Calculated properties

LaLuFe2O6 (R32, rhombohedral) by PBEsol+SOC (remark: doubtful: it includes the strain energy of another functional's geometry) → E_mix (ref. LaFeO3 and LuFeO3, both R-3c) 13.47 meV per atom
AlZn3 (R-3m) by DFT (r2SCAN) → N(E) within ~0.2 eV of EF 0.274 states/eV per atom, average Fermi velocity 14.14 10⁵ m/s
ordered ZnSe0.5Te0.5 (Pmmn, orthorhombic) by DFT-PBEsol (remark: without LO-TO splitting) → highest-frequency Γ mode without LO–TO splitting 157 cm^-1
δ′-NbN (P63/mmc, hexagonal), ε_[1-100] = +0.75%, uniaxial by HISS → volume per atom 10.4 Å^3/atom [expt.: unstrained NbN (P63/mmc): volume 10.55 Å³/atom (diffraction)]
PbAs2S4 (R-3m, rhombohedral) by r2SCAN+rVV10 → density 5.285 g cm⁻³, mean nearest-neighbour distance 2.623 Å, cell parameter a 3.744 Å, c-axis lattice parameter 37.69 Å, mean As-site bond distance (CN = 6) 2.611 Å [expt.: PbAs2S4 (sartorite, P21/c): density 5.1 g/cm³ (single crystal)]
KIrS2 (R3m, rhombohedral) by PET-OMAD-S (machine-learned potential) → formation energy -0.78 eV per atom
RbCdP (P63/mmc, hexagonal) by DFT (r2SCAN) → volume per atom 30.1 Å^3/atom
PdAg2 (P-3m1) by hybrid DFT (HSE06) (remark: without LO-TO splitting) → highest-frequency Γ mode without LO–TO splitting 173 cm^-1
Ir3Pb2Al (P4/mmm, tetragonal) by PET-OMAD-S (machine-learned potential) → volume per atom 17.0 Å^3/atom
Rh2PtGa (P4/mmm, tetragonal), cell parameters taken from Rh2PtSn by DFT (r2SCAN) → mean nearest-neighbour distance 2.781 Å, mean Ga-site bond distance (CN = 12) 2.797 Å
MnFeInGa (Pmmm, orthorhombic), (010) plane strained biaxially by -3% by DFT (r2SCAN) → min. optical phonon freq. at Γ (imag. as negative) 107.8 cm^-1
ordered Ba0.25Ca0.75S (Cmmm, orthorhombic), +4.5% [001]/[100] shear strain by DFT-PBEsol (remark: without LO-TO splitting) → highest-frequency Γ mode without LO–TO splitting 284 cm^-1
NbPt (P4/mmm, tetragonal) by DFT-PBEsol (remark: without LO-TO splitting) → highest-frequency Γ mode without LO–TO splitting 191 cm^-1
PtNi2Ge4 (R-3m) by r2SCAN+rVV10 → N(E) within ~0.2 eV of EF 0.313 states/eV per atom
Fr2PI3Br2 (Cm) by BEEF-vdW (remark: doubtful) → mh* (harmonic average over directions) 2.224 m_0
VNiAs (P-62m, hexagonal) by MACE-MPA-0 (machine-learned potential) → min. optical phonon freq. at Γ (imag. as negative) 113.8 cm^-1